Computed values

Formula; Space group; System; Method; Calculated VBM–CBM gap [eV]; expt.
dizirconium carbide (Zr2C); P-3m1, No. 164; lattice parameters set to Ti2C values; HSEsol; 0.00; -
FeCo2Ni; I-4m2, No. 119; biaxial ε∥ = +1.6%, (001) plane; HISS; 0.00; -
TaNO; C2/m, No. 12; biaxial ε∥ = +0.8%, (100) plane; WC; 2.10; unstrained TaNO (C2/m): band gap 2.03 eV (powder, optical)
H3CdSI3; P1, No. 1; -; B1WC; 3.06; -
Mg2SnSiN4; Aem2; -; DFT-HSE06; 2.80; -
Cs6RbKHg4P4; Cm, No. 8; lattice parameters set to Cs6RbKAu4P4 values; DFT-HSE06; 0.00; -
CaAu2Sn7; I4/mmm, No. 139; +2.25% axial strain in the [001] direction; DFT-HSE06; 0.00; -
MnFe2Pt2Co; P4/mmm, No. 123; -; DFT-PBEsol; 0.00; -